DFT results

We ran MACE-MPA-0 (machine-learned potential) on Li2MnTa3O8 [R3m] and found that its elastic constant C44 is 15.24 GPa, its Poisson's ratio (Hill average) is 0.356, its longitudinal speed of sound in a polycrystal is 4.230 km/s, its transverse speed of sound in a polycrystal is 2.001 km/s and its elastic Debye temperature is 292.9 K.

We ran PBE+D3(BJ) on YAgSeTe [R3m] and found that its density is 6.563 g/cm³, its mean distance to the nearest neighbour is 2.892 Å, its lattice constant a is 4.241 Å, its lattice constant c is 19.66 Å and its mean distance from the Y site to its 6 nearest neighbours is 2.961 Å.

We ran DFT-PBE on Hf4ZrC5 [I4/mmm] (+1.5% biaxial strain in the (001) plane, other dimensions held) and found that its computed band gap is 0.0 eV.

We ran GFN1-xTB (tight binding) on WSSe [P-3m1] (-2.4% uniaxial strain along [1-100]) and found that its energy relative to the unstrained cell is 6.468 meV/atom and its uniaxial stress, positive in tension is -4.934 GPa.

When SnGeSeTe [R3m] is calculated with DFT-PBEsol, the lattice constant a is 4.182 Å, the lattice constant c is 20.87 Å, the density is 6.270 g/cm³ and the mean distance to the nearest neighbour is 2.858 Å.

When Ti2MoCN2 [P3m1] is calculated with DFT-PBEsol, the volume is 10 Å³/atom.

We ran MACE-MPA-0 (machine-learned potential) on RuCoSi2 [P21] (-3% biaxial strain in the (001) plane) and found that its volume is 12 Å³/atom.

When hexagonal lanthanum oxide (-1% uniaxial strain along [0001]) is calculated with DFT-PBE, the mean transverse strain is 0.251 %.

When Ge2ZnO3 [C2/m] is calculated with DFT-r2SCAN, the energy of formation is -1.3 eV/atom.

We ran PET-MAD-S 1.6 (machine-learned potential) on CaTlBi [F-43m] and found that its elastic constant C11 is 26.14 GPa, its elastic constant C12 is 41.82 GPa and its elastic constant C44 is -14.58 GPa.

When Pb2TiSiO6 [P4/mmm] is calculated with DFT-PBEsol, the energy of formation is -2.2 eV/atom.

We ran DFT-r2SCAN on BaSr2Ti3O9 [P-3m1] (+1% biaxial strain in the (0001) plane) and found that its volume is 12 Å³/atom.

We ran DFT-PBE on Li4CoF7 [F-43m] (+1.5% biaxial strain in the (001) plane) and found that its density is 2.476 g/cm³.

When Rh [Fm-3m] is calculated with DFT (LDA), the elastic constant C44 is 227.7 GPa, the Poisson's ratio (Hill average) is 0.261, the longitudinal speed of sound in a polycrystal is 6.657 km/s, the transverse speed of sound in a polycrystal is 3.787 km/s and the elastic Debye temperature is 528.9 K. Experiment gives it a C44 of 184.1 GPa (single crystal, 300 K), a Poisson's ratio of 0.26 (fcc, 293 K), a longitudinal speed of sound of 6 km/s, a transverse speed of sound of 3470 m/s and a Debye temperature of 480 K (compiled low-temperature limit).

When Sr4Te3Se [Pm-3m] is calculated with DFT-PBE, the energy of formation is -1.8 eV/atom.

When Cd2Pd [I4/mmm] is calculated with optB88-vdW, the volume is 19 Å³/atom.

When Hg3SSeTe [P3m1] is calculated with DFT-PBE, the volume is 31 Å³/atom.

We ran DFT (LDA) on AuCuSnBi [P3m1] (remark: doubtful) and found that its mean Fermi velocity is 7.923 10⁵ m/s.

We ran PBE+U on Li3Ag2MnF8 [Cm] and found that its lattice constant a is 11.49 Å, its lattice constant b is 5.854 Å, its lattice constant c is 6.811 Å and its β of the conventional cell is 125.7 °.

We ran DFT-PBE on Ta5As6 [P63/mcm] and found that its energy of formation is -0.2 eV/atom.

When C14 Laves phase TiFe2 (+3.6% uniaxial strain along [0001], other dimensions held) is calculated with DFT-r2SCAN (remark: doubtful), the density of states within about 0.4 eV of the Fermi level is 0.645 states/eV per atom, the spin polarisation near the Fermi level is -13.32 % and the largest spin moment on one atom is 2.504 μB. Measurements on TiFe2 (P63/mmc) find an ordered moment of 1.4 μB (for Fe, the largest, on the 6h site, at 4 K).

We ran LAK on α-ruthenium tetraphosphide [P21/c] and found that its volume is 16 Å³/atom. When RuP4 (P-1) is measured, the volume is 15.44 Å³/atom (diffraction).

We ran DFT-PBE on Rb6BiAs [P4/mmm] and found that its volume is 44 Å³/atom.

We ran MACE-MPA-0 (machine-learned potential) on CrMoB2 [I-4m2] and found that its energy of formation is -0.5 eV/atom.